Simulation summary

* orthorhombic Ti2NbHfO8 (space group Cmm2), +2% uniaxial strain along [100], other dimensions held: DFT (PBEsol) density of states within about 0.4 eV of the Fermi level 0.347 states/eV per atom, spin polarisation near the Fermi level 40.12 %, largest spin moment on one atom 0.306 μB, energy relative to the unstrained cell 5.847 meV/atom, uniaxial stress, positive in tension 8.636 GPa
* monoclinic CO2 (carbon dioxide) (space group C2/c): DFT (PBEsol) computed band gap 6.9 eV
* monoclinic Ge2SiN4 (space group P2_1/m): PET-MAD-S 1.6 (machine-learned potential) formation energy -0.6 eV/atom
* trigonal Al2GaN2As (space group P3m1): DFT (PBE) density of states within about 0.2 eV of the Fermi level 0.189 states/eV per atom
* tetragonal MnHfSr2O6 (space group P4/mmm), -3% uniaxial strain along [001]: DFT (PBEsol) (remark: not the ground state) magnetic moment 0.3 μB/atom
* In2GaAs3 (space group P3m1), on the lattice of In2GaP3: DFT (r2SCAN) elastic constant C33 165.1 GPa, elastic constant C44 27.19 GPa, Poisson's ratio (Hill average) 0.348, longitudinal speed of sound in a polycrystal 4.799 km/s, transverse speed of sound in a polycrystal 2.315 km/s, elastic Debye temperature 268.9 K
* rhombohedral Sn3SiO8 (space group R-3), +3% biaxial strain in the (10-10) plane, other dimensions held: DFT (PBE) computed smallest direct gap 0.416 eV
* hexagonal SnMn2Si (space group P-6m2): revTPSS largest spin moment on one atom 2.172 μB
* cubic ReTe2 (rhenium ditelluride) (space group Pa-3): DFT (PBE) (remark: doubtful: it includes the strain energy of another functional's geometry) energy relative to the R3m structure 62.67 meV/atom
* LuYAl2O6 (space group P4/mmm), at 6 GPa: HSE06@PBE computed band gap 4.8 eV
* high quartz (silicon(IV) oxide): DFT (PBEsol) energy relative to the Cmcm structure -2.80 meV/atom
* W (wolfram), -0.75% biaxial strain in the (110) plane: GFN1-xTB (tight binding) volume 17 Å³/atom [expt.: unstrained W (Im-3m): volume 15.85 Å³/atom (diffraction)]
* orthorhombic Cd2SSe (space group Pmc2_1): WC computed band gap 0.7 eV
* monoclinic NbTaSe5 (space group Cm), -3% uniaxial strain along [001]: MACE-MPA-0 (machine-learned potential) volume 33 Å³/atom
* hexagonal Sn2Fe3V3 (space group P-6m2), +1.5% uniaxial strain along [0001]: DFT (PBE) volume 15 Å³/atom
* monoclinic SnGeO4 (space group P2_1/c): DFT (PBEsol) hole mass (harmonic mean over directions) 1.931 m_e